Calculated properties

lead metagermanate (C2/m, #12), (0 0 1) surface plane, 13.4 Å thin film | PBEsol | calculated smallest direct gap: 1.398 eV
CdPbTe2 (R3m, #160), free-standing 2D crystal, 2 layers thick | r2SCAN+D3(BJ) (remark: doubtful) | electron affinity: 4.29 eV
Mg2Zn2S3Se (Pmm2) | LDA | mean electron effective mass: 0.18 m_e
Pb3S2Se (C2/m, #12), (1 0 0) surface plane, 19.3 Å thin film | PW91 | electron affinity: 4.09 eV
double perovskite strontium copper tellurate, N_O (5-fold site), 16.7% N substitution | PBE (remark: doubtful: the moment doesn't fit the electron count, so bands are partly filled on this k-mesh) | net spin moment of the cell: 1.863 μB | largest spin moment on one atom: 0.584 μB
corundum-type In2O3 (R-3c), (0001) surface, 4.8 Å film | HSE06@PBE | calculated band gap: 2.66 eV; vs experiment: bulk In2O3 (corundum type, R-3c): band gap 3.0 eV (approximate)
Au2InSnBi2 (R3m), (11-20) surface, 7.1 Å film | PBEsol | mean distance to the nearest neighbour: 2.844 Å | distance between the film's outermost nuclei: 4.916 Å | shortest distance between two atoms: 2.736 Å
tantalum disulphide, Sc_Ta in a sheet, biaxially strained in plane by +4%, doped at 1 in 12 | HSE06 | calculated gap between filled and empty levels: 0.000 eV
TiZr5N6 (Pmmm, #47) | r2SCAN | lattice constant a: 3.210 Å | lattice constant b: 4.541 Å | lattice constant c: 9.629 Å
CuTe2Cl, free-standing 2D crystal | HSE06 | ionization energy: 5.98 eV
bcc Fe (Im-3m) | PBE | density of states within about 0.2 eV of the Fermi level: 0.969 states/eV per atom | mean Fermi velocity: 3.976 10⁵ m/s | spin polarisation near the Fermi level: 46.42 % | largest spin moment on one atom: 2.166 μB; vs experiment: ordered moment 2.2 μB (for Fe, polarized neutron diffraction)
VMnC (I-4m2), (100) surface, 7.9 Å film | PBEsol (remark: doubtful) | surface energy: 2.28 J/m2
MgCdZn3Se5 (Imm2), neutral Se vacancy (site 5 of 5), 30-atom cell, from the pure elements | LDA (remark: doubtful: it includes the strain energy of another functional's geometry) | formation energy: 3.65 eV
SnLi2N2 (P-3m1, #164), (10-11) surface plane, 7.5 Å thin film | PBE+D3(BJ) | electron affinity: 2.20 eV
sinoite (disilicon dinitride oxide), neutral v_O, pure-element reservoirs, 30-atom supercell | r2SCAN (remark: doubtful: it includes the strain energy of another functional's geometry) | formation energy: 6.07 eV
Rh3W (P63/mmc, #194), +1% biaxial strain in the (0001) plane | AM05 | density of states within about 0.4 eV of the Fermi level: 0.731 states/eV per atom
W4SeS7, free-standing 2D crystal | GFN1-xTB (tight binding) | calculated widest gap near the Fermi level: 2.154 eV | calculated gap between filled and empty levels: 2.154 eV
WNbS4 (Cm, #8), free-standing 2D crystal, 1-layer-thick film | optB88-vdW | density of states within about 0.2 eV of the Fermi level: 0.461 states/eV per atom
In2Ga2AlP5 (Cm) | PBE+D3 | volume: 22.6 Å³/atom
platinum digermanide (Pnnm, #58), (0 1 0) surface plane, 12.4 Å thin film | PBEsol | density of states within about 0.2 eV of the Fermi level: 0.435 states/eV per atom
LaLuO3 (Pnma), (100) surface, 6.0 Å film | PBE+D3(BJ) | electron affinity: 2.18 eV
InGa2AlO6 (R3) | PBEsol | calculated band gap: 2.64 eV
MgCd5S5Se (P31m, #157), (10-10) surface plane, 18.6 Å thin film | HSE06@PBE | calculated smallest direct gap: 2.509 eV
InAlSrS4 (Ama2, #40) | HSE06 (remark: doubtful: it includes the strain energy of another functional's geometry) | energy of mixing from SrIn2S4 and SrAl2S4 in the Cccm structure: 6.476 meV/atom
CaMoO4 (I41/a), Ta substituting for Mo, 10% Ta | LDA | lattice constant a: 5.140 Å | lattice constant c: 11.02 Å | mean distance from the doped site to its 4 nearest neighbours: 1.861 Å | change in volume per atom: -0.162 %
TaNSe (P4/nmm, #129) | r2SCAN | density of states within about 0.4 eV of the Fermi level: 0.075 states/eV per atom | shear modulus (Hill average): 66.09 GPa | Young's modulus (Hill average): 177.6 GPa | elastic constant C11: 290.3 GPa | elastic constant C12: 194.4 GPa | elastic constant C13: 134.5 GPa
Zn4TeSeO2 (P-42m, #111) | PBE (remark: doubtful) | density of states within about 0.4 eV of the Fermi level: 0.086 states/eV per atom
FeCo (P21/m, #11), (0 1 0) surface plane, 8.0 Å thin film | PBE | work function: 4.84 eV
ε-Fe3Ge | LDA | density of states within about 0.2 eV of the Fermi level: 1.028 states/eV per atom | spin polarisation near the Fermi level: -19.50 % | largest spin moment on one atom: 1.942 μB; vs experiment: ordered moment 2 μB (hexagonal kagome, Mn3Sn type, for Fe)
LaYGeI2 (R3m), sheet, 1 layer | PBEsol (remark: doubtful) | ionization energy: 4.87 eV
sellaite (magnesium difluoride), Sb_Mg, -2.4% biaxial strain in the (001) plane, 1/8 doping | LDA | net spin moment of the cell: 1 μB | largest spin moment on one atom: 0.940 μB
indium monoiodide (Cmcm, #63) | PET-OMAD-S (machine-learned potential) | volume: 34.5 Å³/atom; vs experiment: volume 37.20 Å³/atom (diffraction)